| crystal | space group | system | theory | volume [Å³/atom] | measured |
|---|---|---|---|---|---|
| antiperovskite InNSc₃ | - | under biaxial strain of -1.5% in the (001) plane | DFT-PBE | 17 | unstrained InNSc3 (Pm-3m): volume 17.60 Å³/atom (diffraction) |
| hexagonal GaInSe₂ | P-6m2, hexagonal | - | revPBE+D3(BJ) | 26 | - |
| V | Im-3m | - | PET-MAD-S 1.6 (machine-learned potential) | 13 | volume 13.85 Å³/atom (300 K, diffraction) |
| rhombohedral Si₅Sn₃ | R3m, rhombohedral | - | DFT-PBE | 26 | - |
| Sn2GeSi | Cm | -0.8% uniaxial strain along [100] | GFN1-xTB (tight binding) | 28 | - |
| ZrTa3AlC5 | R3m | -0.75% uniaxial strain along [0001] | MACE-MPA-0 (machine-learned potential) | 11 | - |
| hexagonal AgAl | P-6m2, hexagonal | - | DFT-PBE | 17 | AgAl (R-3m): volume 17.18 Å³/atom (diffraction) |
| rhombohedral BaF₂GeI₂ | R-3m, rhombohedral | - | rev-vdW-DF2 | 28 | - |
| orthorhombic AlGa₃P₄ | Amm2, orthorhombic | under biaxial strain of -1% in the (001) plane | GFN1-xTB (tight binding) | 22 | - |
| WC-type NNb | P-6m2, hexagonal | at a pressure of 3 GPa | PET-OMAD-S (machine-learned potential) | 11 | NNb (P-6m2) at ambient pressure: volume 10.44 Å³/atom (diffraction) |
| Ge5Si2C | P3m1 | -1.5% uniaxial strain along [11-20] | GFN1-xTB (tight binding) | 22 | - |
| MgZnSe2 | P3m1 | - | DFT-PBEsol | 25 | - |
| trigonal AgAlCu | P3m1, trigonal | - | DFT-PBEsol | 15 | - |
| CrZrN2 | P4/mmm | - | DFT-r2SCAN | 11 | - |
| 4H-CSi | - | uniaxial strain ε = +1.6% along [1-100] | PBE+D3 | 10 | unstrained CSi (R3m): volume 10.33 Å³/atom (diffraction) |
| trigonal MoSe₄W | P-3m1, trigonal | - | PBE+D3(BJ) | 20 | - |